Simulation summary

r2SCAN predicts that rock-salt TiC (space group Fm-3m) has a density of states N(E) averaged over approximately E$_{F}$ ± 0.4 eV of 0.140 states/eV per atom, a direction-averaged Drude plasma frequency of 3.835 eV and a (ρλ)_avg over directions of 23.14 10⁻¹⁶ Ω m².
PBEsol predicts that HgCa (space group R-3m) has a density of states N(E) averaged over approximately E$_{F}$ ± 0.4 eV of 0.595 states/eV per atom.
LDA predicts that MoTa$_{3}$ (space group Fm-3m) has a density of states N(E) averaged over approximately E$_{F}$ ± 0.4 eV of 0.987 states/eV per atom and a mixing energy relative to Mo and Ta in the Im-3m structure of -72.40 meV/atom.
Experiment gives Al3Sc (Pm-3m) a shear modulus of 68 GPa and a Young's modulus of 164.2 GPa (polycrystal, ultrasonic pulse echo). PBEsol gives L12 Al$_{3}$Sc a density of states N(E) averaged over approximately E$_{F}$ ± 0.4 eV of 0.329 states/eV per atom, a Voigt–Reuss–Hill shear modulus of 75.44 GPa, a Young's modulus (Voigt–Reuss–Hill average) of 177.7 GPa, an elastic stiffness c11 of 189.7 GPa, an elastic stiffness c12 of 43.11 GPa and an elastic stiffness c44 of 76.92 GPa.
WC predicts that RuAl (space group R-3m) has a density of states N(E) averaged over approximately E$_{F}$ ± 0.4 eV of 0.723 states/eV per atom.
r2SCAN predicts that MgLi (space group P4/mmm) (superlattice with a 1 + 1 repeat) has a density of states N(E) averaged over approximately E$_{F}$ ± 0.4 eV of 0.383 states/eV per atom, a direction-averaged Drude plasma frequency of 7.268 eV, an unscreened plasma energy in the basal plane of 7.245 eV, a Drude ħω_p (c-axis component) of 7.314 eV, a (ρλ)_avg over directions of 9.822 10⁻¹⁶ Ω m² and a ρ$_{0λ}$ within the basal plane of 9.923 10⁻¹⁶ Ω m².
WC gives hexagonal close-packed Na a density of states N(E) averaged over approximately E$_{F}$ ± 0.4 eV of 0.460 states/eV per atom.
PBE predicts that beta-Sn has a density of states N(E) averaged over approximately E$_{F}$ ± 0.4 eV of 0.479 states/eV per atom.
r2SCAN predicts that alpha-MoB$_{2}$ has a density of states N(E) averaged over approximately E$_{F}$ ± 0.4 eV of 0.465 states/eV per atom.
PBEsol+SOC gives InTiN$_{2}$ (space group P4/nmm) (superlattice with a 2 + 2 repeat) a density of states N(E) averaged over approximately E$_{F}$ ± 0.4 eV of 0.264 states/eV per atom.
PBEsol gives VTa$_{3}$ (space group Fm-3m) a density of states N(E) averaged over approximately E$_{F}$ ± 0.4 eV of 1.404 states/eV per atom, a max. Γ phonon freq. (computed cell) of 206.2 cm-1 and a mixing energy relative to V and Ta in the Im-3m structure of 48.94 meV/atom.
revPBE predicts that Ru2TiAl (space group P4/mmm) has a density of states N(E) averaged over approximately E$_{F}$ ± 0.4 eV of 0.577 states/eV per atom.
WC gives Y3MgTl2 (space group P-3m1) a density of states N(E) averaged over approximately E$_{F}$ ± 0.4 eV of 0.656 states/eV per atom and an enthalpy of mixing ΔH$_{mix}$ from the Pm-3m end members YTl and YMg of -59.26 meV/atom.
r2SCAN predicts that Fe (space group Fm-3m) (remark: doubtful) has a density of states N(E) averaged over approximately E$_{F}$ ± 0.4 eV of 1.562 states/eV per atom.
PBEsol predicts that pyrite-type RhSe$_{2}$ (in the unit cell of OsSe$_{2}$) has a density of states N(E) averaged over approximately E$_{F}$ ± 0.4 eV of 0.651 states/eV per atom.
PBE gives face-centered cubic Al (remark: doubtful) a density of states N(E) averaged over approximately E$_{F}$ ± 0.4 eV of 0.410 states/eV per atom.
PBE gives Al$_{6}$ScLi (space group Fm-3m) a density of states N(E) averaged over approximately E$_{F}$ ± 0.4 eV of 0.340 states/eV per atom, a max. Γ phonon freq. (computed cell) of 358.9 cm-1 and an enthalpy of mixing ΔH$_{mix}$ from the Pm-3m end members ScAl$_{3}$ and LiAl$_{3}$ of 5.222 meV/atom.
PBE predicts that B2 AlCo has a density of states N(E) averaged over approximately E$_{F}$ ± 0.4 eV of 0.418 states/eV per atom.
PBEsol gives ordered Al$_{0.25}$In$_{0.75}$ (space group I4/mmm) a density of states N(E) averaged over approximately E$_{F}$ ± 0.4 eV of 0.425 states/eV per atom and a max. Γ phonon freq. (computed cell) of 153.1 cm-1.
PBEsol predicts that hexagonal Laves phase Os$_{2}$Sc has a density of states N(E) averaged over approximately E$_{F}$ ± 0.4 eV of 0.894 states/eV per atom, a Voigt–Reuss–Hill shear modulus of 68.53 GPa, a Young's modulus (Voigt–Reuss–Hill average) of 188.9 GPa, an elastic stiffness c11 of 359.6 GPa, an elastic stiffness c12 of 212.0 GPa and an elastic stiffness c13 of 216.0 GPa.
LAK predicts that Mg2AgAuSb2 (space group P-4m2) has a density of states N(E) averaged over approximately E$_{F}$ ± 0.4 eV of 0.103 states/eV per atom.
PBE gives AuPt (space group P4/mmm) (remark: doubtful) a density of states N(E) averaged over approximately E$_{F}$ ± 0.4 eV of 0.814 states/eV per atom.
WC gives RhS2 (space group Pa-3) a density of states N(E) averaged over approximately E$_{F}$ ± 0.4 eV of 0.704 states/eV per atom.
PBEsol gives GaPt$_{3}$ (space group I4/mcm) a density of states N(E) averaged over approximately E$_{F}$ ± 0.4 eV of 0.537 states/eV per atom, a Voigt–Reuss–Hill shear modulus of 73.18 GPa, a Young's modulus (Voigt–Reuss–Hill average) of 199.8 GPa, an elastic stiffness c11 of 370.1 GPa, an elastic stiffness c12 of 158.5 GPa and an elastic stiffness c13 of 210.3 GPa.